DFT results

rock-salt CaO (space group Fm-3m)
functional: r²SCAN
bulk modulus: 117 GPa
measured: bulk modulus = 110 GPa (NaCl type)

YBiIn₂O₆ (space group P-3m1), (1+1) SL
functional: MACE-MPA-0 (machine-learned potential)
bulk modulus: 137 GPa

BaPtGaGe₂ (space group I4mm)
functional: MACE-MPA-0 (machine-learned potential)
bulk modulus: 68 GPa

YSiGe (space group P2/c), (2+2) SL
functional: PET-OMat-S (machine-learned potential)
bulk modulus: 75 GPa

BaGaSb (space group P3m1)
functional: SevenNet-0+D3(BJ) (machine-learned potential)
remark: doubtful: it relaxed to a cell whose proportions differ from the given one's by over 8%
bulk modulus: 34 GPa

MnFeB (space group P4/nbm), (2+2) SL
functional: PET-OMat-S (machine-learned potential)
bulk modulus: 171 GPa

Zr8Rh2CuAg (space group Pmmm), 1 + 1 superlattice
functional: PET-OMAD-S (machine-learned potential)
bulk modulus: 122 GPa

ordered Ta₂.₅Nb₂.₅Ru (space group P2/c), (2+2) SL
functional: PET-OMAD-S (machine-learned potential)
bulk modulus: 188 GPa

wurtzite GeC (space group P63mc)
functional: GFN1-xTB (tight binding)
bulk modulus: 160 GPa

CsKAu₂Cl₈ (space group P-1), (2+2) SL
functional: PET-OMAD-S+D3(BJ) (machine-learned potential)
bulk modulus: 15 GPa

wurtzite InP (space group P6₃mc)
functional: GGA-PBEsol
bulk modulus: 67 GPa
measured: InP (F-43m): bulk modulus = 71.1 GPa

ordered Pd₂Te₀.₅S₀.₅ (space group P-3m1), (2+2) SL
functional: GGA-PBEsol
bulk modulus: 140 GPa